First-principles data

Calculations on BaCaTi2O6 (space group P4/mmm) (biaxially strained by +1.5% in the (001) plane) with DFT (PBEsol) yield a volume of 12 A^3/atom. Calculations on Nb2CrCo9 (space group P6_3mc) with DFT (PBE) yield a volume of 12 A^3/atom. Calculations on ZrTiO4 (space group P-4m2) with DFT (PBEsol) yield a volume of 10 A^3/atom. With DFT (PBE), we obtain for AlH3 (space group R-3c) a volume of 9 A^3/atom. As measured, AlH3 (Pnnm) has a volume of 9.52 Å³/atom (293 K, diffraction). Calculations on HfW2ZrO8 (space group P2/m) with r2SCAN meta-GGA yield a volume of 12 A^3/atom. Calculations on Cd2SSe (space group P1) with Stillinger-Weber (force field) yield a volume of 26 A^3/atom. Calculations on AgCuO4 (space group Amm2) (pressure: 5 GPa) with DFT (PBEsol) yield a volume of 10 A^3/atom. Calculations on α-Ga2O3 (space group R-3c) with SevenNet-l3i5 (machine-learned potential) yield a volume of 10 A^3/atom. Measurements on Ga2O3 (C2/m) find a volume of 10.44 Å³/atom (273 K, diffraction). With DFT-LDA, we obtain for 1T-SnSe2 (space group P-3m1) (at 3 GPa) a volume of 23 A^3/atom. Experiment gives SnSe2 (P-3m1) at ambient pressure a volume of 25.73 Å³/atom (diffraction). With DFT (PBEsol), we obtain for In3AlN4 (space group R3m) a volume of 14 A^3/atom. Calculations on Ge3As4 (space group I-43d) with SevenNet-l3i5 (machine-learned potential) yield a volume of 24 A^3/atom. With r2SCAN meta-GGA, we obtain for diamond-cubic Ge (space group Fd-3m) a volume of 23 A^3/atom. Measurements on Ge (Fd-3m) find a volume of 22.63 Å³/atom (diffraction). With rev-vdW-DF2, we obtain for TaVSe5 (space group Cmcm) (pressure: 6 GPa) a volume of 26 A^3/atom. With DFT (PBEsol), we obtain for GaAlB2N4 (space group P3m1) (biaxially strained by -1.5% in the (0001) plane) a volume of 8 A^3/atom. With rVV10, we obtain for Si2CGe (space group Cm) (biaxially strained by -1% in the (001) plane) a volume of 18 A^3/atom. With DFT-LDA, we obtain for A15 Nb3Ge (biaxially strained by -2% in the (110) plane) a volume of 16 A^3/atom. Experimentally, unstrained Nb3Ge (Pm-3n) has a volume of 17.25 Å³/atom (diffraction).